{"formula": "CoIrNiAl", "sg": "Pmmm", "xc": "PET-OMat-S (machine-learned potential)", "Hill shear modulus [GPa]": 74.36, "Young's modulus (Voigt–Reuss–Hill average) [GPa]": 198.8, "Poisson's ratio ν_H in the Hill approximation": 0.337, "v_L (polycrystal) [km/s]": 5.170, "transverse elastic wave velocity in the polycrystal [km/s]": 2.567, "Debye temperature (elastic) [K]": 370.6}
{"formula": "Rb3K3Ag2O2", "sg": "Pmmm", "xc": "MACE-MPA-0 (machine-learned potential)", "Hill shear modulus [GPa]": 10.28, "Young's modulus (Voigt–Reuss–Hill average) [GPa]": 24.49, "total energy with respect to the P-4m2-ordered phase [meV/atom]": -1.393}
{"formula": "Ga3Sn", "sg": "Cm", "xc": "MACE-MPA-0 (machine-learned potential)", "remark": "without LO-TO splitting", "highest Γ-point phonon frequency [cm-1]": 185}
{"formula": "HgZnS2", "sg": "P3m1", "xc": "PW91", "calculated band-gap energy [eV]": 0.5}
{"formula": "TiAl", "sg": "P-6m2", "case": "-1% (0001) biaxial strain", "xc": "PBE", "cell length a [Å]": 2.854, "lattice constant c [Å]": 4.673, "mass density [g/cm^3]": 3.771, "mean nearest-neighbor separation [Å]": 2.854, "d_min(Ti–first shell) [Å]": 2.854, "maximum first-shell bond length around titanium [Å]": 2.859, "experimental value": "unstrained TiAl (P4/mmm): density = 3.8 g/cm³"}
{"formula": "CrMoN2", "sg": "P-3m1", "case": "-0.5% biaxial strain in the (10-10) plane", "xc": "PBE", "remark": "doubtful", "mean atomic volume [Å^3/atom]": 9}
{"formula": "NbWReS6", "case": "freestanding sheet", "xc": "PBE", "calculated direct band gap [eV]": 1.369}
{"formula": "CdZn2S3", "sg": "I-4m2", "case": "-2% (001) biaxial strain", "xc": "Stillinger-Weber (force field)", "mean atomic volume [Å^3/atom]": 21}
{"formula": "Ba3Au2", "sg": "R-3", "xc": "PBEsol", "remark": "doubtful", "cell length a [Å]": 9.947, "maximum first-shell bond length around barium [Å]": 3.959}
{"formula": "Ge4ScBi3Te10", "sg": "Pm", "case": "(001) biaxial strain, ε_∥ = +1.5%, ε_⊥ = 0", "xc": "r²SCANh", "remark": "doubtful: the step to a band edge, which was taken from another method's bands, may not hold here", "calculated direct band gap [eV]": 1.097}
{"formula": "Cu2GePAs", "sg": "P4mm", "xc": "PET-MAD-S 1.6 (machine-learned potential)", "mean atomic volume [Å^3/atom]": 17}
{"formula": "PbSi5N8", "sg": "Pm", "case": "in the unit cell of GeSi5N8", "xc": "HSE06@PBE", "calculated band-gap energy [eV]": 2.9}
{"formula": "ordered ZnSn0.5Si0.5O3", "sg": "R3", "case": "(0001) biaxial strain, ε_∥ = +2.4%, ε_⊥ = 0", "xc": "mBJ", "remark": "doubtful", "reciprocal of the direction-averaged inverse hole effective mass [mₑ]": 3.617}
{"formula": "BaZrO2", "sg": "R3m", "xc": "PET-MAD-S 1.6 (machine-learned potential)", "mean atomic volume [Å^3/atom]": 20}
{"formula": "rock-salt AgCl", "sg": "Fm-3m", "case": "+1% biaxial strain in the (001) plane", "xc": "GW (G0W0 from LDA)", "calculated band-gap energy [eV]": 2.3, "experimental value": "unstrained AgCl (Fm-3m): band gap = 3.25 eV (4.2 K, optical absorption)"}
{"formula": "RbLaTi2S6", "sg": "P4/mmm", "xc": "SevenNet-l3i5 (machine-learned potential)", "wavenumber of the lowest-lying optical phonon at the Brillouin zone centre (negative if imaginary) [cm-1]": -93.05}